First-principles data

| formula | space group | system | theory | remark | result | experiment |
|---|---|---|---|---|---|---|
| intermetallic TaPd₂Al | No. 123 | (001) plane strained biaxially by +2% | HISS+SOC | - | lowest q = 0 optical phonon frequency ν_opt (minus sign if imaginary) 117.8 1/cm | - |
| NbTaAsSb | No. 44 | - | r²SCAN+SOC | - | density of electronic states g(E) within roughly 0.4 eV on either side of the Fermi level 0.303 states/eV per atom | - |
| intermetallic TiMoAuAl | No. 47 | - | HSE | - | computed band-gap energy 0.00 eV | - |
| AgSbF6 | R-3 | at 12 GPa | PBEsol+D3(BJ) | - | cell volume per atom 11.7 Å^3/atom | AgSbF6 (Ia-3) at ambient pressure: volume = 14.93 Å³/atom (diffraction) |
| Nb2WVC4 | Cm | - | HSE | - | computed band-gap energy 0.00 eV | - |
| Ca₆Se₄S | No. 5 | - | r²SCAN | - | cell volume per atom 27.4 Å^3/atom | - |
| tin germanide (SnGe₃) | No. 122 | - | LDA | - | cell volume per atom 25.2 Å^3/atom | - |
| wurtzite BP | P63mc | +1% uniaxial strain along [11-20] | r²SCAN | without LO-TO splitting | highest-frequency Γ mode without LO–TO splitting 813 1/cm | unstrained BP (zinc blende, F-43m): highest zone-centre phonon = 794 cm⁻¹ (300 K, Raman scattering) |
| hafnium thorium iodide (HfThI₈) | No. 119 | - | CAM-B3LYP+SOC | - | lowest q = 0 optical phonon frequency ν_opt (minus sign if imaginary) -42.34 1/cm | - |
| titanium aluminum nitride (Ti₆Al₂N) | No. 164 | - | r²SCAN | - | a-axis length 5.781 Å; cell parameter along the c axis 4.697 Å; mass per unit volume 4.338 g/cm3; mean NN distance 2.245 Å | - |
| Mg₃HgSeTe₃ | No. 156 | - | PET-OMat-S (machine-learned potential) | - | G_H 13.07 GPa; E_Hill 34.96 GPa; c11 55.23 GPa; c12 30.24 GPa; c13 23.46 GPa; c33 57.35 GPa | - |
| rock-salt GaTe | No. 225 | - | GGA-PBEsol | without LO-TO splitting | highest-frequency Γ mode without LO–TO splitting 90 1/cm | GaTe (monoclinic layered, C2/m): highest zone-centre phonon = 283 cm⁻¹ (single crystal, 300 K, micro-Raman) |
| Bi₂LaO₄Br | No. 123 | +1.6% [100] uniaxial strain | HSE | - | computed E_g (direct) 2.821 eV | - |
| lead silicide (Pb₃Si₁₁) | No. 119 | - | r²SCAN | - | density of electronic states g(E) within roughly 0.4 eV on either side of the Fermi level 0.095 states/eV per atom | - |
| double perovskite AgCs₂SbBr₆ | - | - | GGA-PBEsol | - | ΔH_f -1.22 eV atom⁻¹ | - |
| magnesium zinc oxide (MgZnO₂) | No. 160 | at p = 4 GPa | GLLB-SC | - | computed band-gap energy 3.95 eV | MgZnO2 (alloy, P63mc): band gap = 4.5 eV (film) |